Computed values

We ran GLLB-SC on vacancy-ordered double perovskite Rb2SnBr6 [Fm-3m] ((110) in-plane biaxial strain of -0.5%) and found that its calculated E_g is 2.82 eV.

When Pb2HfSnO6 [P4/mmm] is calculated with PBEsol, the formation energy is -2.05 eV per atom.

When BiTiO3 [Pm-3m] (under 4 GPa pressure) is calculated with PBE+rVV10L+U, the calculated E_g is 0.00 eV.

We ran r²SCAN on AuTe2I [Pmma] (+1% uniaxial strain along [001]) and found that its E_strain is 0.352 meV per atom and its uniaxial normal stress (compression negative) is 0.365 GPa.

We ran PBE on SiGa [I-4m2] and found that its density of states within about 0.2 eV of the Fermi energy is 0.438 states/eV per atom and its average band velocity magnitude at E_F is 11.44 10⁵ m/s.

We ran MS2 on Fe2Co2PdNi3 [Pmm2] (remark: doubtful: it includes the strain energy of another functional's geometry) and found that its formation energy is -0.08 eV per atom.

We ran rev-vdW-DF2 on Sc3InAl2N6 [C2] (uniaxially strained by -2% along [001]) and found that its average electron effective mass is 0.46 m_e.

We ran PBE+D3(BJ) on ordered Hf0.2Ti0.8Se2 [P-3m1] ((0001) in-plane biaxial strain of +0.75%) and found that its calculated E_g is 0.00 eV.

When YLuTa2O8 [C2] ((001) in-plane biaxial strain of +2.4%) is calculated with r²SCAN, the average electron effective mass is 1.66 m_e.

We ran PBE0 on Mo2S2SeTe [P3m1] and found that its calculated smallest direct gap is 2.281 eV.

When Sr2ZrSnO6 [I4/m] ((110) in-plane biaxial strain of +1%) is calculated with PBE (remark: doubtful), the average electron effective mass is 0.46 m_e.

When Li2ZrMoO4 [P-6m2] ((0001) in-plane biaxial strain of +1.5%) is calculated with MACE-MPA-0 (machine-learned potential), the V/N is 11.0 Å³/atom.

We ran PBEsol on c-BAs and found that its lattice constant a is 4.774 Å, its ρ_calc is 5.232 g/cm^3, its average nearest-neighbor distance ⟨d_NN⟩ is 2.067 Å and its d_min(B–any atom) is 2.067 Å. Experiment gives BAs (F-43m) a = 4.777 Å and a density of 5.22 g/cm³ (zincblende, 300 K).

When HfS2 [P-3m1] (fixed NbS2 cell) is calculated with r²SCAN+rVV10, the calculated E_g is 0.00 eV. When unstrained HfS2 (hexagonal) is measured, the band gap is 2.0 eV (indirect).

We ran PBE on a nanosheet of BiSbSe3 and found that its hole eff. mass (directional harmonic avg.) is 0.508 m_e.

When FeCo4Ni3 [P3m1] (under +5.4% shear between [11-20] and [1-100]) is calculated with PBEsol, the magnetic moment is 1.37 Bohr magnetons per atom.

When ScInO3 [C2/m] is calculated with SCAN, the calculated E_g is 3.48 eV.

When HfGe2SiO8 [Pmmm] is calculated with PBEsol, the hole eff. mass (directional harmonic avg.) is 1.747 m_e.

We ran r²SCAN on Bi2YScO6 [P3m1] and found that its average electron effective mass is 0.53 m_e.

We ran r²SCAN on stannite Cu2CdSnSe4 [I-42m] and found that its V/N is 24.6 Å³/atom. In the lab, it shows a volume of 24.26 Å³/atom (diffraction).

When ordered Mg0.5Zn0.5Se [R-3m] (under 1.5 GPa pressure) is calculated with PBE, the frequency of the lowest Γ-point optical mode (negative values denote imaginary frequencies) is 51.61 cm⁻¹.

We ran PBE on Au3Ag5 [Pm] and found that its density of states within about 0.2 eV of the Fermi energy is 0.265 states/eV per atom.

We ran PBE on ordered InP0.8As0.2 [R3m] ((0001) in-plane biaxial strain of +3%) and found that its V/N is 28.3 Å³/atom.

When B2 FeCo [Pm-3m] is calculated with LDA, the density of states within about 0.2 eV of the Fermi energy is 0.865 states/eV per atom, the average band velocity magnitude at E_F is 3.300 10⁵ m/s, the spin polarisation in the vicinity of the Fermi level is -63.21 % and the maximum local spin moment is 2.585 Bohr magnetons. In the lab, it shows an ordered moment of 2.8 μB (for Fe, ordered alloy, approximate, neutron diffraction and magnetization).

We ran PBEsol+U on Pb2HfTiO6 [P4/mmm] and found that its calculated smallest direct gap is 2.162 eV.

When ordered Mg0.25Zn0.75S [Pm-3m] (under 2.5 GPa pressure) is calculated with PBE+D3(BJ) (remark: doubtful), the density of states within about 0.2 eV of the Fermi energy is 0.074 states/eV per atom.

When ThAu2 [P6/mmm] is calculated with r²SCAN+rVV10, the density of states within about 0.2 eV of the Fermi energy is 0.543 states/eV per atom and the average band velocity magnitude at E_F is 5.415 10⁵ m/s.

We ran PBE on ordered Hf0.5Zr0.5O2 [P21/m] ((010) in-plane biaxial strain of -1.5%) and found that its V/N is 11.2 Å³/atom.

We ran LDA on CuBiAsCl [P3m1] and found that its V/N is 25.9 Å³/atom.

We ran PBEsol on Pb3ZrTi2O9 [Cmm2] and found that its formation energy is -2.47 eV per atom.

We ran PBE+D3(BJ) on WS2 [P63/mmc] ((0001) in-plane biaxial strain of -2%) and found that its ε_s is 11.6.

When MoVS3Te [P3m1] ((0001) in-plane biaxial strain of -1.2%) is calculated with LDA (remark: doubtful: the average over energy may be far from the value at the Fermi level itself, and can even change the other way), the density of states within about 0.2 eV of the Fermi energy is 0.591 states/eV per atom and the spin polarisation in the vicinity of the Fermi level is -18.36 %.